| Formula | Space group | Case | Functional | Remark | Result | measured |
|---|---|---|---|---|---|---|
| bcc molybdenum | - | - | PBE0 | - | average volume per atom 15.4 Å^3/atom | volume = 15.58 Å³/atom (diffraction) |
| Ho2Be2SiO7 | P-421m | - | DFT-r2SCAN | signs depend on the cell's orientation | clamped-ion electro-optic coefficient r41 -0.10 pm/V; clamped-ion electro-optic coefficient r63 -0.10 pm/V | - |
| Cr2MnCo | Pmmm | - | r2SCAN + spin-orbit coupling | - | MAE per unit volume 0.18 MJ/m³; magnetocrystalline energy 0.014 meV per magnetic atom; anisotropy field 0.48 T; κ (magnetic hardness) 0.50; upper limit of the energy product 184 kJ/m³ | - |
| Y2Co5B4 | Fmmm | - | DFT-r2SCAN | - | Curie point 148 K; mean-field ordering temperature 168 K; θ_CW 168 K; energy width of the spin-wave spectrum 214 meV; spin-wave stiffness constant D 1370 meV Å²; exchange stiffness parameter 2.3 pJ/m | - |
| Bi2AuO5 | P4/ncc | - | DFT-r2SCAN | - | EFG asymmetry (Bi) 0.52; Au-site V_zz 1.26 ×10²¹ V/m²; EFG asymmetry (Au) 0.00 | - |
| cubic perovskite caesium calcium fluoride | Pm-3m | S_F, optimal growth conditions for forming the defect | r2SCAN with HSE06 band edges | further charges may be stable | ΔE_f(q = +1) with the Fermi energy at the VBM -0.71 eV | - |
| Ni4PdCu | C2/m | - | r2SCAN + spin-orbit coupling | - | orbital moment per Pd atom for M ∥ [0.05 0 1] 0.016 μB; orbital moment per Cu atom for M ∥ [0.05 0 1] 0.003 μB; μ_orb of Pd (spins ∥ b) 0.019 μB; μ_orb of Cu (spins ∥ b) 0.002 μB | - |
| Ca2HfZrO6 | P2_1/c | V_Ca, optimal growth conditions for forming the defect | r2SCAN with HSE06 band edges | further charges may be stable | ΔE_f(q = +4) with the Fermi energy at the VBM 1.35 eV; ΔE_f(q = +3) with the Fermi energy at the VBM 1.13 eV | - |
| Cu3Ga3SiSe8 | P-4 | Cr_Cu, 1a (0, 0, 0) | DD-RSH-CAM | - | (+/0) donor level above the valence band 1.51 eV | - |
| Ba3SrBi2O9 | P-3m1 | - | HSE06 + spin-orbit coupling | - | intrinsic Seebeck coefficient at 900 K with DOS scattering -764 uV/K | - |
| CoZnAs | P4/nmm | - | r2SCAN + spin-orbit coupling | - | orbital contribution to the Co magnetic moment with spins oriented along the a axis 0.028 μB | - |
| Co5FeS8 | F-43m | - | DFT-r2SCAN | - | exchange stiffness parameter 1.9 pJ/m | - |
| Cu2ZnSnSe2S2 | Fmm2 | - | DFT-r2SCAN | - | Cu RMS displacement per axis at 0 K 0.054 Å; Zn RMS displacement per axis at 0 K 0.049 Å; Sn RMS displacement per axis at 0 K 0.038 Å; Se RMS displacement per axis at 0 K 0.042 Å; S RMS displacement per axis at 0 K 0.051 Å | - |
| SiO2 (10-10) [P3_221]/MgB7 (011) [Imma] stack | - | - | r2SCAN+rVV10 | - | ideal work of separation (W_sep) 2.40 J/m2 | - |
| PtCu3Zn | C2/m | - | DFT-r2SCAN | - | Pt-site V_zz -3.83 ×10²¹ V/m²; EFG asymmetry (Pt) 0.05 | - |
| BaAu2Ga6 | P4/mmm | - | DFT-r2SCAN | - | Au-site V_zz -9.27 ×10²¹ V/m²; EFG asymmetry (Au) 0.00 | - |